Calculated properties

crystal & space group & system & method & result & expt. \\
\hline
hexagonal ThFe2GeC & P6_3/mmc & - & r2SCAN & shear elastic modulus 49 GPa; modulus of elasticity in tension 128 GPa & - \\
monoclinic MgTi7O12 & C2/c & - & r2SCAN & largest site-resolved magnetic moment 0.75 μ_B; magnetization 0.32 T; magnitude of the spin polarization at the Fermi level 90 %; energy of the lowest non-ferromagnetic order relative to the ferromagnetic state 11 meV per magnetic atom & - \\
tetragonal CoNiIr2 & I-4m2 & - & r2SCAN & compression modulus 286 GPa & - \\
orthorhombic Cd3BeTe4 & Cmc2_1 & - & AMSET (on r²SCAN's bands) & μe in the photovoltaic cell 401.4 cm² V⁻¹ s⁻¹; μh in the photovoltaic cell 39.3 cm² V⁻¹ s⁻¹ & - \\
hexagonal InAlO3 & P6_3/mmc & - & r2SCAN & atomic volume 10.9 Å^3/atom & - \\
SnWO3 & P-6 & - & r²SCAN+rVV10 & formation energy per atom -1.84 eV/atom & - \\
tetragonal Li2B4O7 & I4_1cd & - & r2SCAN & atomic volume 9.0 Å^3/atom & volume = 8.85 Å³/atom (diffraction) \\
MnVSiO4 & Pnma & - & r²SCAN+U & compression modulus 135 GPa & - \\
trigonal Tl2Cd3Te4(02-21) surface & P-3m1 & - & r²SCAN+rVV10 & ionisation energy 4.77 eV & - \\
ZnSnS & P21 & - & r²SCAN+rVV10 & atomic volume 23.7 Å^3/atom & - \\
orthorhombic Zr2PON & Pmmn & - & r²SCAN+rVV10 & formation energy per atom -2.28 eV/atom & - \\
triclinic CuAu2GeP2 & P-1 & - & r²SCAN+rVV10 & atomic volume 17.8 Å^3/atom & - \\
hexagonal SnSF2 & P-6m2 & - & r²SCAN+rVV10 & magnetization M 0.00 μ_B/atom & - \\
Ti5Co5Sn2C3 & I4/mmm & double counting: fixed, bands: pbesol, kelvin: 600 & PBEsol+DMFT at 600 K with a fixed double counting, paramagnetic & DMFT-calculated electronic gap of the paramagnet 0.0 eV; m*/m_DFT from DMFT 1.91; linear specific-heat coefficient γ (DMFT, per f.u.) 78.7 mJ/(mol K²); max. long-lived local moment mz (DMFT, PM phase) 0.62 μ_B; largest instantaneous local magnetic moment along one axis from DMFT 1.60 μ_B & - \\
ZrNb3Fe8 & P-4m2 & - & r2SCAN & decomposition energy (negative if stable) 18 meV per atom; density of states at the Fermi energy 0.78 per eV per atom & - \\
Mn8InGa & I4/mmm & - & r2SCAN & compression modulus 78 GPa & - \\